First-principles data

Crystal  Symmetry  System  Method  Result  lab value
WMoS4  P-6m2  -2.4% biaxial strain in the (0001) plane  MACE-MPA-0+D3(BJ) (machine-learned potential)  elastic strain energy 24.12 meV per atom; mean in-plane stress σ∥ (positive = tensile) -9.582 GPa  -
ordered Cd0.125Zn0.875Te  No. 160  +2% biaxial strain parallel to (0001)  GGA-PBE  electron effective mass m* 0.07 m_e  -
KBe2BO3F2  No. 155  initial space group R32  PBE+D3  average volume per atom 12.0 Å³/atom  volume 11.78 Å³/atom (diffraction)
TaTi3Si2Ge2  No. 47  -  WC  average volume per atom 15.4 Å³/atom  -